Calculated properties

infinite-layer SrCuO2 [P4/mmm], +3.6% uniaxial strain along [110], other dimensions held by LAK → density of states within about 0.2 eV of the Fermi level 0.192 states/eV per atom, mean Fermi velocity 6.452 10⁵ m/s, energy relative to the unstrained cell 14.38 meV/atom, uniaxial stress, positive in tension 9.845 GPa
intermetallic CaYPt<sub>2</sub> [P4/mmm], -0.75% uniaxial strain along [001] by DFT-PBEsol → density of states within about 0.2 eV of the Fermi level 0.414 states/eV per atom, mean Fermi velocity 7.146 10⁵ m/s, energy relative to the unstrained cell 0.215 meV/atom, uniaxial stress, positive in tension -0.628 GPa
intermetallic ZrIr<sub>2</sub>Zn [P4/mmm], +0.75% biaxial strain in the (110) plane by DFT (LDA) → density of states within about 0.2 eV of the Fermi level 0.221 states/eV per atom, mean Fermi velocity 5.860 10⁵ m/s, energy relative to the unstrained cell 1.943 meV/atom, mean in-plane stress, positive in tension 3.306 GPa
intermetallic LaAuZn<sub>2</sub>Ga [I-4m2] by DFT-PBEsol → density of states within about 0.2 eV of the Fermi level 0.716 states/eV per atom
Ga<sub>3</sub>InP<sub>2</sub>Sb<sub>2</sub> [P3m1], +3% biaxial strain in the (0001) plane, other dimensions held by r2SCAN+SOC → density of states within about 0.2 eV of the Fermi level 0.030 states/eV per atom, energy relative to the unstrained cell 20.75 meV/atom, mean in-plane stress, positive in tension 3.997 GPa
vanadium cobalt germanide (VCoGe) [P6<sub>3</sub>/mmc], -2.4% biaxial strain in the (0001) plane by AM05 (remark: doubtful: the average over energy may be far from the value at the Fermi level itself, and can even change the other way) → density of states within about 0.2 eV of the Fermi level 1.047 states/eV per atom
MoSi2-type ZnTi<sub>2</sub> [I4/mmm] by DFT-HSE06 → density of states within about 0.2 eV of the Fermi level 0.577 states/eV per atom, mean Fermi velocity 4.068 10⁵ m/s
Heusler AlCo<sub>2</sub>Ta by DFT-PBEsol → density of states within about 0.2 eV of the Fermi level 0.435 states/eV per atom, mean Fermi velocity 2.928 10⁵ m/s, spin polarisation near the Fermi level 17.19 %, largest spin moment on one atom 0.994 μB; vs experiment: ordered moment 0.75 μB (for Co)